Calculations on C$_{5}$FeO$_{5}$ (C2/c) (-2.4% biaxial strain in the (100) plane) with rVV10 yield a volume of 14.7 Å³ per atom. When unstrained C5FeO5 (C2/c) is measured, the volume is 16.01 Å³/atom (diffraction).
Calculations on Hg$_{2}$Cd$_{4}$S$_{3}$Se$_{3}$ (P3m1) with Stillinger-Weber (force field) yield a volume of 26.3 Å³ per atom.
With HSE06+D3(BJ), we obtain for Pt$_{2}$PdSe$_{6}$ (P-31m) a volume of 18.9 Å³ per atom.
With PBEsol, we obtain for TaCo2Al (Fm-3m) (-2% biaxial strain in the (110) plane) a volume of 12.4 Å³ per atom.
With r2SCAN, we obtain for Sc3Te2S2 (C2/m) a volume of 23.9 Å³ per atom.
Calculations on FeRh$_{2}$Al$_{3}$ (P4/mmm) with PBEsol yield a volume of 12.5 Å³ per atom.
Calculations on LaCdGa (P6$_{3}$/mmc) with r2SCAN yield a volume of 25.7 Å³ per atom.
With HSE06, we obtain for InGa$_{3}$N$_{3}$Sb (Cm) a volume of 16.0 Å³ per atom.
With r2SCAN, we obtain for BAl$_{3}$N$_{2}$P$_{2}$ (P3m1) a volume of 14.2 Å³ per atom.
With PET-OMat-S (machine-learned potential), we obtain for K$_{2}$HgSe$_{2}$ (C2/m) a volume of 39.6 Å³ per atom.
Calculations on AgSn (Pm-3m) with r2SCAN yield a volume of 22.1 Å³ per atom.
Calculations on YLu2Sc3Pd6 (Immm) (-0.5% uniaxial strain along [001]) with PET-OMat-S (machine-learned potential) yield a volume of 19.5 Å³ per atom.
With r2SCAN, we obtain for Ni$_{4}$Ru$_{3}$Al (Pmmm) (-0.75% biaxial strain in the (001) plane) a volume of 11.9 Å³ per atom.
Calculations on C$_{10}$H$_{6}$Se$_{2}$ (P-1) (+1% biaxial strain in the (001) plane) with PET-OMat-S+D3(BJ) (machine-learned potential) yield a volume of 12.0 Å³ per atom. In the lab, unstrained C10H6Se2 (P-1) shows a volume of 12.25 Å³/atom (298 K, diffraction).
With WC, we obtain for CuAl2-type dichromium boride a volume of 9.2 Å³ per atom. Experiment gives it a volume of 9.67 Å³/atom (diffraction).
Calculations on ThSi2-type barium digermanide (I4$_{1}$/amd) with PBEsol yield a volume of 27.1 Å³ per atom. As measured, it has a volume of 27.76 Å³/atom (diffraction).